First-principles data

We ran DFT-PBE on Mg3Cd3S4Se2 [P3m1] and found that its atomic volume is 25.8 Å³ per atom.
We ran DFT-PBEsol on As substituting for S (site 2 of 2) in Na2AgIn3S6 [C2/m] (1 in 18) and found that its lattice constant a is 6.573 angstrom, its b lattice parameter is 11.38 angstrom, its lattice parameter c is 6.860 angstrom, its mean dopant–neighbour distance over the 6 closest atoms is 2.771 angstrom and its relative variation of the volume per atom is 0.851 %.
When a neutral vacant O site (site 2 of 2) in ZrHfGe2O8 [C2] (24-atom cell, from the pure elements) is calculated with SevenNet-l3i5 (machine-learned potential), the formation energy is 3.78 eV.
When Cd2MgO3(10-10) [P-3m1] (8.4 Å film) is calculated with PET-OMat-S (machine-learned potential), the surface energy is 1.64 J m-2.
When a Cr atom occupying a vanadium lattice site in C15 V2Zr (1 in 16) is calculated with DFT-PBE, the substitution energy is -0.23 eV.
When a Sb atom occupying a Sn lattice site in α-tin(II) oxide (25% Sb) is calculated with PBE+D3(BJ), the D(E) averaged from about 0.4 eV below to about 0.4 eV above EF is 0.204 states/eV per atom.
When Al3As2Sb [P3m1] is calculated with DFT-r2SCAN, the lattice constant a is 4.132 angstrom and the lattice parameter c is 10.15 angstrom.
We ran DFT-r2SCAN on B1 indium mononitride(001) (4.7 Å film) and found that its D(E) averaged from about 0.2 eV below to about 0.2 eV above EF is 0.118 states/eV per atom.
We ran DFT-PBEsol on TiVCN(11-20) [R3m] (7.4 Å film) and found that its work function Φ is 3.78 eV.
When a neutral vacant N site (next to 4 Hf and 2 Ti) in ordered Hf0.75Ti0.25N [Pm-3m] (32-atom cell) is calculated with DFT-PBEsol, the D(E) averaged from about 0.4 eV below to about 0.4 eV above EF is 0.380 states/eV per atom.
We ran DFT-PBEsol on Zn4HgSe3Te2(11-20) [R3m] (4.2 Å film) and found that its VBM depth below vacuum is 5.53 eV.
We ran DFT-PBEsol on a Fe atom occupying a Ti lattice site (site 5 of 5) in ZrTi5CrN7 [I4mm] (20% Fe) and found that its lattice constant a is 3.006 angstrom, its lattice parameter c is 29.38 angstrom, its mean dopant–neighbour distance over the 6 closest atoms is 2.076 angstrom and its relative variation of the volume per atom is -1.532 %.
When a neutral Al vacancy (site 1 of 3) in Ga4Al3As7 [Cm] (42-atom cell, from the pure elements) is calculated with MACE-MPA-0 (machine-learned potential), the formation energy is 3.30 eV.
We ran DFT-PBEsol on a neutral Cu interstitial in Ba3HfTi2O9 [Cmm2] (30-atom cell) and found that its largest atomic shift in the host crystal is 0.488 angstrom.
We ran PBE0@PBE on AlGaIn4P6 [P1] and found that its theoretical max. energy gap near EF is 2.595 eV and its theoretical energy of the lowest unoccupied state relative to the highest occupied state is 2.595 eV.
We ran HSE06@PBE on the (0001) surface of ilmenite-type MgSnO3 [R-3] (19.0 Å film) and found that its VBM depth below vacuum is 7.45 eV.
We ran DFT-PBEsol on a Br atom occupying a Cl lattice site in lanthanum trichloride (LaCl3) [P-3] (1 in 18) and found that its theoretical max. energy gap near EF is 3.669 eV and its theoretical energy of the lowest unoccupied state relative to the highest occupied state is 3.669 eV. Measurements on undoped LaCl3 (P63/m) find an optical gap of 6.53 eV (10 K, luminescence excitation spectrum).
We ran DFT-r2SCAN on Pd4Se [P-421c] and found that its theoretical bandgap energy is 0.00 eV. Experiment gives it a band gap of 0 eV (a metal, no gap).
When Al3GaPSb3 [Amm2] is calculated with PBE+D4 (remark: doubtful: the gap is so narrow that the bands may be inverted), the hole effective mass (harmonic mean over directions) is 0.165 m_0.
When a neutral Cd vacancy in CdTe [I-4m2] (under +0.75% of biaxial strain in the (001) plane, 32-atom cell, Te-rich) is calculated with MACE-MPA-0 (machine-learned potential), the formation energy is 0.27 eV.
When TiZrHfN3(010) [Imm2] (6.7 Å film) is calculated with DFT-r2SCAN (remark: doubtful: it includes the strain energy of another functional's geometry), the surface energy is 1.52 J m-2.
We ran DFT-PBE on the (11-20) surface of Mn2NiAuSb2 [R3m] (4.3 Å film) (remark: doubtful: it includes the strain energy of another functional's geometry) and found that its surface energy is 0.93 J m-2.
When ordered AlAs0.75Sb0.25(010) [Cm] (4.1 Å film) is calculated with DFT-PBEsol, the VBM depth below vacuum is 5.51 eV.
We ran DFT-PBEsol on a Ga atom occupying a Si lattice site in Al2SrSi2 [P-3m1] (1 in 12) and found that its D(E) averaged from about 0.4 eV below to about 0.4 eV above EF is 0.206 states/eV per atom.